Calculated properties

According to MACE-MPA-0 (machine-learned potential), germanium-I has a volume of 23 Å³/atom. As measured, Ge (Fd-3m) has a volume of 22.64 Å³/atom (298 K, diffraction).
According to PBE, B2 nickel monoaluminide (Pm$\bar{3}$m) has a volume of 12 Å³/atom. When NiAl (Pm-3m) is measured, the volume is 11.96 Å³/atom (diffraction).
According to LDA, Zn$_{3}$S$_{2}$Se (Cc) (-1.6% axial strain in the [100] direction) has a volume of 19 Å³/atom.
At the r²SCAN level, boron nitride (BN) (F$\bar{4}$3m) (-2% equibiaxial strain in (001)) shows a volume of 6 Å³/atom. As measured, unstrained BN (F-43m) has a volume of 5.91 Å³/atom (diffraction).
According to SevenNet-l3i5 (machine-learned potential), 4H-zinc sulfide (P6$_{3}$mc) has a volume of 20 Å³/atom. When ZnS (P63mc) is measured, the volume is 19.81 Å³/atom (4-layer polytype, diffraction).
According to SevenNet-l3i5 (machine-learned potential), CaMg4Nd (R3m) has a volume of 28 Å³/atom.
At the PET-OMAD-S (machine-learned potential) level, AlIn$_{3}$As$_{4}$ (aluminum indium arsenide) (P$\bar{4}$3m) shows a volume of 27 Å³/atom.
At the PET-OMAD-S (machine-learned potential) level, cesium thallium trichloride (CsTlCl$_{3}$) (Fm$\bar{3}$m) (+2% axial strain in the [110] direction) shows a volume of 34 Å³/atom.
At the r²SCAN level, the Ag-Cu-Sn compound AgCuSn (I4/mmm) shows a volume of 18 Å³/atom.
At the r²SCAN level, Sr$_{2}$NbWO$_{6}$ (strontium niobium tungsten oxide) (P4/m) (at 4 GPa) shows a volume of 13 Å³/atom.
According to PBEsol, carrollite (copper cobalt sulfide) (at 10 GPa) has a volume of 14 Å³/atom. Experimentally, CuCo2S4 (Fd-3m) at ambient pressure has a volume of 15.14 Å³/atom (diffraction).
At the GFN1-xTB (tight binding) level, epsilon-Ti2N (P42/mnm) (-1.6% biaxial strain in the (001) plane) shows a volume of 12 Å³/atom. In the lab, unstrained Ti2N (P42/mnm) shows a volume of 12.37 Å³/atom (diffraction).
According to PET-OMat-S (machine-learned potential), B2 AlRh (Pm$\bar{3}$m) has a volume of 14 Å³/atom.
According to PBE, VNb$_{2}$TaC$_{4}$ (vanadium niobium tantalum carbide) (R3m) has a volume of 11 Å³/atom.
According to PBE, cubic antiperovskite Ca$_{3}$SbN has a volume of 23 Å³/atom. Experimentally, it has a volume of 22.87 Å³/atom (diffraction).
According to PBEsol, Sc$_{2}$InN$_{3}$ (scandium indium nitride) (P4/mmm) (+4.5% axial strain in the [001] direction) has a volume of 12 Å³/atom.
At the PBE level, tetragonal barium titanate (P4mm) shows a volume of 13 Å³/atom. As measured, it has a volume of 12.86 Å³/atom (diffraction).
At the PBEsol level, ScYAl$_{2}$As$_{4}$ (scandium yttrium aluminum arsenide) (I4/mmm) shows a volume of 21 Å³/atom.
At the LDA level, GeTi3O8 (R3m) (+2.4% biaxial strain in the (0001) plane) shows a volume of 23 Å³/atom.
According to PBE, GeBiInTe$_{4}$ (I$\bar{4}$m2) has a volume of 33 Å³/atom.
At the SevenNet-l3i5 (machine-learned potential) level, Pb$_{2}$HfZrO$_{6}$ (lead hafnium zirconium oxide) (I4/m) shows a volume of 14 Å³/atom.
At the LDA level, CdInAlO$_{4}$ (cadmium indium aluminum oxide) (R3m) (-0.75% equibiaxial strain in (0001)) shows a volume of 12 Å³/atom.
According to PBEsol, SnSi4CGe4 (Cm) (-0.8% biaxial strain in the (001) plane) has a volume of 19 Å³/atom.
At the MACE-MPA-0 (machine-learned potential) level, alpha-Ti (P63/mmc) (+0.5% biaxial strain in the (0001) plane) shows a volume of 17 Å³/atom. Measurements on unstrained Ti (P63/mmc) find a volume of 17.66 Å³/atom (diffraction).